First-principles data

europium bismuth tungsten oxide (EuBiW$_2$O$_9$) (space group Pnma, No. 62) by r2SCAN+D3 => lattice parameter a 32.263 Å, lattice parameter b 5.645 Å, unit cell dimension c 3.981 Å [experiment: a = 32.295, b = 5.652, c = 3.985 Å (293 K, diffraction, on the paper's own axes)]
SrMgF4 (space group P21) by DFT (r2SCAN) => lattice parameter a 7.473 Å, lattice parameter b 16.888 Å, unit cell dimension c 7.801 Å, ∠(a, c) 105.00 °
cubic perovskite KMnF3 (space group Pm-3m) by optB86b-vdW => isotropic shear modulus 28.9 GPa, isotropic modulus of elasticity E 75.5 GPa, Poisson's ratio (polycrystalline average) 0.306, C$_{11}$ 114 GPa, C$_{12}$ 40.4 GPa, C$_{13}$ 40.4 GPa [experiment: shear modulus 32.5 GPa (VRH average of elastic constants of Aleksandrov et al.), Poisson's ratio 0.294 (perovskite, single crystal, 298 K, Hill average of single-crystal constants, ultrasonic pulse), C11 114.6 GPa (cubic, single crystal, Brillouin scattering), C12 40.5 GPa (perovskite, single crystal, 298 K, Brillouin light scattering)]
fluorite CdF2 (space group Fm-3m) by B3LYP => optical dielectric constant 2.53 [experiment: electronic permittivity 2.4 (fluorite, 80 K)]
pyrochlore Ti$_2$Y$_2$O$_7$ (space group Fd-3m, No. 227) by RPBE (remark: without LO-TO splitting) => highest Γ-point phonon frequency 732 cm^-1
CuHg(SeO3)2 (space group P21/c) by r2SCAN0 => spin contribution to the Cu magnetic moment 0.80 μB
hexagonal CuSe by revTPSS => lattice parameter a 3.980 Å, unit cell dimension c 17.234 Å [experiment: a = 3.939, c = 17.25 Å (klockmannite (covellite type))]
MnGeO3 (space group Pbca) by r2SCANh => lattice parameter a 5.461 Å, lattice parameter b 19.261 Å, unit cell dimension c 9.246 Å [experiment: a = 5.477, b = 19.267, c = 9.248 Å (diffraction, on the paper's own axes)]
pyrite FeS$_2$ (space group Pa-3, No. 205) by HSE06+D3 => computed band-gap energy 2.56 eV
barium gadolinium zinc oxide (BaGd$_2$ZnO$_5$) (space group Pnma, No. 62) by r2SCAN0 => computed E$_g$^dir 5.66 eV
mercury indium telluride (HgIn$_2$Te$_4$) (space group I-42m, No. 121) by PBE+D3 (remark: of the electrons alone, at long wavelengths) => index of refraction (n) 3.53, birefringence 0.0981
Ag$_3$PO$_4$ (space group P-43n, No. 218) by B3LYP => formation energy from the elements -1.24 eV/atom [experiment: formation enthalpy -990 kJ/mol (cubic, 298 K)]
Mn3O4 (space group I41/amd) by r2SCAN0 (remark: in its own antiferromagnetic order) => magnetization M 0.00 μ_B/atom [experiment: saturation moment per atom 0.264 μB (body-centred tetragonal)]
AuTeI (space group P21/c) by r2SCANh => volume 35.1 Å³/atom [experiment: volume 32.36 Å³/atom (diffraction)]
copper aluminum oxide (CuAl$_2$O$_4$) (space group Fd-3m, No. 227) by DFT (r2SCAN) (remark: in its own antiferromagnetic order) => magnetization M 0.00 μ_B/atom
C15 Fe$_2$Y by r2SCAN+rVV10 => volume 16.4 Å³/atom